NaScSe2 (R-3m): theory against experiment

### Lattice constant a
| source | value | notes |
|---|---|---|
| DFT-r2SCAN | 3.93 Å | calculated |
| DFT-PBEsol | 3.883 Å | calculated |
| expt. | 3.919 Å | single crystal, single-crystal XRD |